crystal	symmetry	system	method	remark	result	observed
NiPt	R-3m	+1.5% biaxial strain in the (10-10) plane	rev-vdW-DF2	-	magnetic moment 0.48 μB per atom	unstrained NiPt (disordered, Fm-3m): saturation moment per atom = 0.25 μB (disordered, vibrating sample magnetometer)
CuRuP	F$\bar{4}$3m	-	PET-OMAD-S (machine-learned potential)	-	bulk modulus 201 GPa	-
Co$_4$Nb$_2$Ta$_2$Si$_3$Ge	I$\bar{4}$2m	-	PET-OMat-S (machine-learned potential)	-	volume 15.1 Å³ per atom	-
TaGe2	I4/mcm	-	GGA-PBEsol	-	volume 17.7 Å³ per atom	TaGe2 (P6222): volume = 15.79 Å³/atom (diffraction)
In$_4$PAsN$_2$	P$\bar{4}$2m	-	LDA	doubtful: it includes the strain energy of another functional's geometry	formation energy -0.02 eV per atom	-
B2 RhAl	Pm-3m	-	HSE	doubtful: it includes the strain energy of another functional's geometry	formation energy -1.36 eV per atom	formation enthalpy = -212.7 kJ/mol (powder, direct synthesis calorimetry)
K2NiF4-type Ca$_2$SiO$_4$	-	+2% biaxial strain in the (100) plane	PET-OMat-S (machine-learned potential)	-	volume 11.2 Å³ per atom	unstrained Ca2SiO4 (P21/c): volume = 14.02 Å³/atom (298 K, diffraction)
Ga$_2$MgSe$_4$	P$\bar{4}$2m	-	TM	-	volume 24.8 Å³ per atom	-
Mg$_5$OSe$_4$	Immm	-	r²SCAN	-	density 4.134 g/cm³; mean distance to the nearest neighbour 2.534 Å; lattice constant a 3.646 Å; lattice constant b 5.315 Å; lattice constant c 18.80 Å; mean distance from the O site to its 6 nearest neighbours 2.441 Å	-
CuRuZr$_4$	P4/mmm	-	HSE	doubtful: it includes the strain energy of another functional's geometry	formation energy -0.33 eV per atom	-
bismuthinite (Bi2S3)	Pnma	-	optB86b-vdW	-	calculated band gap 1.34 eV	band gap = 1.3 eV (direct)
BiCa$_2$Br	R$\bar{3}$m	+1% uniaxial strain along [0001]	GGA-PBEsol	-	volume 31.8 Å³ per atom	-